{"compound": "Sc2RuGeSi", "space_group": "C2/m, No. 12", "method": "DFT (PBEsol)", "Debye temperature from elastic wave velocities [K]": 447.2}
{"compound": "CuAsSe2", "space_group": "Pna21, No. 33", "system": "(100) facet, thickness t = 3.8 Å", "method": "r2SCAN meta-GGA", "surface energy σ [J m⁻²]": 0.1}
{"compound": "Sb2AsS2", "space_group": "C2/m", "method": "GW (G0W0@r2SCAN)", "theoretical largest energy gap near the Fermi level [eV]": 0.680, "theoretical E_LUMO − E_HOMO [eV]": 0.680}
{"compound": "Hf5Si3", "space_group": "P63/mcm, No. 193", "system": "hafnium-site indium (15-fold site), site fraction 1/20", "method": "OFR2", "DOS near EF (about ±0.4 eV) [states/eV per atom]": 0.512}
{"compound": "Ni3Fe3Cu2", "space_group": "Cmmm, No. 65", "method": "r2SCAN meta-GGA", "volume per atom [Å^3/atom]": 11}
{"compound": "SnSe5", "space_group": "C2/m, No. 12", "system": "ultrathin sheet, 1L", "method": "DFT-LDA", "theoretical energy gap [eV]": 0.6}
{"compound": "SrZn3Ga2", "space_group": "P6/mmm, No. 191", "system": "neutral zinc on the gallium site, 36-atom simulation cell, with respect to the elemental phases", "method": "MACE-MPA-0 (machine-learned potential)", "E_form [eV]": 0.0}
{"compound": "Sc2Zr2O7", "space_group": "C2/m, No. 12", "system": "(010) facet, thickness t = 13.3 Å", "method": "HSE06 hybrid DFT", "conduction band minimum below the vacuum level [eV]": 2.3}
{"compound": "ordered Ta0.5Nb0.5Mo", "space_group": "Cmm2, No. 35", "method": "DFT (PBEsol)", "volume per atom [Å^3/atom]": 16}
{"compound": "Hf2ZrPd9", "space_group": "P4/mmm, No. 123", "method": "r2SCAN+SOC", "remark": "doubtful: the average over energy may be far from the value at the Fermi level itself, and can even change the other way", "DOS near EF (about ±0.4 eV) [states/eV per atom]": 0.531}
{"compound": "Fr2MgS2", "space_group": "Ibam", "method": "LAK", "theoretical largest energy gap near the Fermi level [eV]": 2.736, "theoretical E_LUMO − E_HOMO [eV]": 2.736}
{"compound": "BaAu2VSe4", "space_group": "I222, No. 23", "method": "r2SCAN meta-GGA", "heat of formation [eV atom⁻¹]": -0.9}
{"compound": "SnHgS2", "space_group": "P-3m1", "system": "(11-20) surface, 5.4 Å film", "method": "rev-vdW-DF2", "VBM depth below vacuum [eV]": 5.6}
{"compound": "InRhBr6", "space_group": "C2, No. 5", "system": "ultrathin sheet, 1L", "method": "HSE06+D3", "conduction band minimum below the vacuum level [eV]": 4.3}
{"compound": "Ba2Mg17", "space_group": "R-3m, No. 166", "method": "MS2", "DOS near EF (about ±0.4 eV) [states/eV per atom]": 0.512}
{"compound": "AlB2-type YSi2", "method": "r2SCAN meta-GGA", "cell parameter a [Å]": 4.081, "cell parameter along the c axis [Å]": 3.984, "measured": "a = 3.83, c = 4.14 Å (diffraction)"}